1. TeCr3O8 in Pm: PBEsol (remark: doubtful: it includes the strain energy of another functional's geometry) formation enthalpy -1.63 eV/atom
2. ordered Sn₀.₁₂₅Ge₀.₂₅Si₀.₆₂₅ in P3m1, trigonal: GFN1-xTB (tight binding) density of states N(E) averaged over approximately E_F ± 0.2 eV 0.101 states/eV per atom
3. InSc₄Y₃N₈ in Pm, monoclinic, at 3 GPa: PBE lattice parameter a 5.746 Å, b lattice parameter 3.306 Å, c-axis lattice parameter 10.90 Å, mass per unit volume 5.482 g/cc, mean NN distance 2.279 Å, d_min(Sc–first shell) 2.214 Å
4. ordered Mg₀.₅Zn₀.₅O in R3̄m, rhombohedral: PBEsol (remark: without LO-TO splitting) maximum zone-center phonon frequency (no LO-TO splitting) 535 cm-1
5. SbB₃N₄ in Pm, monoclinic: vdW-DF-cx density of states N(E) averaged over approximately E_F ± 0.2 eV 0.185 states/eV per atom
6. MgScAlO4 in R3m, at 8 GPa: PET-OMAD-S (machine-learned potential) (remark: without LO-TO splitting) maximum zone-center phonon frequency (no LO-TO splitting) 749 cm-1; vs expt.: MgScAlO4 (alloy, R-3m) at ambient pressure: highest zone-centre phonon 840 cm⁻¹ (polarised Raman scattering)
7. ordered In₀.₄Ga₀.₆As₀.₄Sb₀.₆ in Cm, monoclinic: PET-OMat-S (machine-learned potential) lowest optical phonon frequency at Γ (imaginary shown as negative) 37.83 cm-1
8. lanthanum gallate in Imma, orthorhombic: PBE average volume per atom 12.2 Å3/atom; vs expt.: LaGaO3 (Pnma): volume 11.74 Å³/atom (diffraction)
9. lanthanum hexaboride in Pm3̄m, cubic: PBEsol (remark: without LO-TO splitting) maximum zone-center phonon frequency (no LO-TO splitting) 1294 cm-1; vs expt.: highest zone-centre phonon 1262 cm⁻¹ (single crystal, A1g mode, highest of the Raman-active modes, Raman scattering)
10. ordered W₀.₅Mo₀.₅Te₂ in P6̄m2, hexagonal: r²SCAN+rVV10 bulk modulus B_0 40 GPa
11. LiNbO3-type lithium tantalate, ε_[112̄0] = +1%, uniaxial: PBEsol conduction-band effective mass 0.93 m0
12. ordered GaP₀.₁₂₅As₀.₈₇₅ in Pm, monoclinic: GFN1-xTB (tight binding) average volume per atom 23.9 Å3/atom
13. Sr₂SbVO₆ in Pm, monoclinic, ε_[100] = -1%, uniaxial: PBE (remark: doubtful: the k-mesh, or the interpolation on it, may be too coarse) net magnetic moment μ 0.07 Bohr magnetons per atom
14. t-hafnia, ε_[001] = +1%, uniaxial: PET-OMAD-S (machine-learned potential) lowest optical phonon frequency at Γ (imaginary shown as negative) 76.63 cm-1
15. ordered PbZr₀.₅Hf₀.₅O₃ in Pmm2, orthorhombic, +1% isotropic strain within the (001) plane: PBEsol elastic strain energy 2.013 meV per atom, average of the two in-plane principal stresses (tension taken as positive) 2.514 GPa
16. GaAlIn₄As₄Sb₂ in P3m1, trigonal: HSEsol calculated direct gap E_g,dir 0.428 eV
17. Ga2GeSiO7 in Cm: PBEsol mean distance d_avg of the 6 nearest atoms from the Ga site 2.080 Å
18. NbW2MoSe8 in Pmm2: GFN1-xTB (tight binding) average volume per atom 18.7 Å3/atom
19. ScCuSe₂ in I4₁/amd, tetragonal: PBE average volume per atom 19.9 Å3/atom
20. LiInPb2O6 in Pmm2: WC (remark: doubtful) density of states N(E) averaged over approximately E_F ± 0.2 eV 0.037 states/eV per atom
21. lead iron tantalate in Pmm2, orthorhombic, -2% isotropic strain within the (010) plane: PBE (remark: not the ground state) maximum distance from Pb to its first-shell neighbors 2.880 Å, strain component in the direction normal to (010) 1.669 %
22. lutetium pyrosilicate in C2/m, monoclinic: r2SCAN conduction-band effective mass 0.48 m0
23. cubic perovskite rubidium cadmium chloride, at the lattice parameters of CsCdCl₃: PET-OMAD-S (machine-learned potential) polycrystalline P-wave velocity 3.705 km/s, polycrystalline shear wave velocity 1.989 km/s, Debye temperature derived from elastic moduli 217.2 K
24. Ga₃PAs₂ in P3m1, trigonal, P3m1 site ordering, fraction of unlike pairs = 17%: GLLB-SC calculated direct gap E_g,dir 1.058 eV